{"formula": "NiCoSb2S2", "sg": "P21", "xc": "r2SCAN meta-GGA", "volume [Å³/atom]": 17}
{"formula": "Al2CsGaI8", "sg": "R-3", "xc": "r2SCAN+rVV10", "volume [Å³/atom]": 42}
{"formula": "MnRuPdSn", "sg": "I-4m2", "xc": "r2SCAN meta-GGA", "volume [Å³/atom]": 16}
{"formula": "AlGa4Zn4", "sg": "I4/mmm", "xc": "r2SCAN meta-GGA", "volume [Å³/atom]": 16}
{"formula": "ordered VW0.75Mo0.25", "sg": "Pmmm", "xc": "r2SCAN meta-GGA", "volume [Å³/atom]": 14}
{"formula": "AlCrW", "sg": "Pnma", "xc": "r2SCAN meta-GGA", "volume [Å³/atom]": 14}
{"formula": "Br8Cu2MoRb", "sg": "P-1", "xc": "r2SCAN+U+rVV10", "volume [Å³/atom]": 30}
{"formula": "BaCo2Ga2", "sg": "Fddd", "xc": "r2SCAN meta-GGA", "volume [Å³/atom]": 20}
{"formula": "B2CoFeHf", "sg": "I-4m2", "xc": "r2SCAN meta-GGA", "volume [Å³/atom]": 10}
{"formula": "NpRb2S6Tb2", "sg": "C2/m", "xc": "r2SCAN+rVV10", "volume [Å³/atom]": 29}
{"formula": "NaBrO4·H2O", "sg": "C2/c", "xc": "r2SCAN meta-GGA", "volume [Å³/atom]": 13}
{"formula": "CoLa2NPt", "sg": "P4/mmm", "xc": "r2SCAN meta-GGA", "volume [Å³/atom]": 20}
{"formula": "ordered BBr2Cl", "sg": "Pm", "xc": "r2SCAN+rVV10", "volume [Å³/atom]": 28}
{"formula": "HfMnZn17", "sg": "R3m", "xc": "r2SCAN meta-GGA", "volume [Å³/atom]": 15}
{"formula": "LiGdPo2", "sg": "R-3m", "xc": "r2SCAN+rVV10", "volume [Å³/atom]": 31}
{"formula": "YNi2Al", "sg": "R-3m", "xc": "r2SCAN meta-GGA", "volume [Å³/atom]": 17}
{"formula": "CrNi2S4", "sg": "Imma", "xc": "r2SCAN meta-GGA", "volume [Å³/atom]": 16}
{"formula": "C8Re3U5", "sg": "P4/mbm", "observed": "volume 13.21 Å³/atom (diffraction)", "xc": "r2SCAN meta-GGA", "volume [Å³/atom]": 13}
{"formula": "SrPtAuIn", "sg": "R3m", "xc": "r2SCAN meta-GGA", "volume [Å³/atom]": 25}
{"formula": "CoF6Rb2Zn", "sg": "Fm-3m", "xc": "r2SCAN+U", "volume [Å³/atom]": 14}
{"formula": "I8MnNa3Tl3", "sg": "R-3m", "xc": "r2SCAN+U+rVV10", "volume [Å³/atom]": 39}
{"formula": "Ru6Sn23Y7", "sg": "P-3m1", "xc": "r2SCAN meta-GGA", "volume [Å³/atom]": 23}
{"formula": "Mn2TiS4", "sg": "C2/m", "xc": "r2SCAN meta-GGA", "volume [Å³/atom]": 18}
{"formula": "TlCeGeS4", "sg": "P-1", "xc": "r2SCAN+rVV10", "volume [Å³/atom]": 26}